Crystal  Space group  System  Functional  Remark  Result  experiment
hexagonal HfTiCu4Al2  P-6m2, hexagonal  -  r²SCAN  -  volume 14.4 Å3/atom  -
monoclinic AuPS2  Cm, monoclinic  -  PET-OMAD-S+D3(BJ) (machine-learned potential)  without LO-TO splitting  maximum zone-center phonon frequency (no LO-TO splitting) 625 cm^-1  -
CdAt2  R-3m  -  PET-MAD-S 1.6+D3(BJ) (machine-learned potential)  without LO-TO splitting  maximum zone-center phonon frequency (no LO-TO splitting) 114 cm^-1  -
monoclinic ordered Ga0.25Al0.75N  Cm, monoclinic  ε_biax = -1% in the (001) plane  HSE06  -  calculated minimum direct band gap 5.011 eV  Ga0.25Al0.75N (alloy, wurtzite, P63mc): band gap 5.25 eV (film, 300 K, deep-UV photoluminescence)
monoclinic CsSbO2  C2/c, monoclinic  -  HSE06  -  volume 24.7 Å3/atom  -
Ti2RuCu  P4/mmm  -  GAM  -  formation energy -0.27 eV atom⁻¹  -
orthorhombic ordered CaS0.2Se0.8  Immm, orthorhombic  -  PBEsol  -  static k value 12.1  -
cubic CsRb2As  Fm-3m, cubic  same cell size and shape as CsK2As  PBEsol  -  calculated Eg 1.12 eV  -
rhombohedral CaIn2PbBr6  R3, rhombohedral  uniaxial [0001] strain of +1.5%  r²SCAN+SOC  -  energy relative to the unstrained structure 0.242 meV per atom; applied uniaxial stress (σ > 0 for tension) 0.142 GPa  -
orthorhombic Sc2Co4BCSi2  Amm2, orthorhombic  -  PET-OMat-S (machine-learned potential)  -  wavenumber of the lowest-lying optical phonon at the Brillouin zone centre (negative if imaginary) 135.7 cm^-1  -
Li2CdZnAs2  R3m  -  PBEsol  -  bulk elastic modulus 56 GPa  -
sphalerite (ZnS)  -  shear strain of +2.25% between the [110] and [001] directions  Stillinger-Weber (force field)  -  energy relative to the unstrained structure 0.750 meV per atom; shear stress component 0.551 GPa  -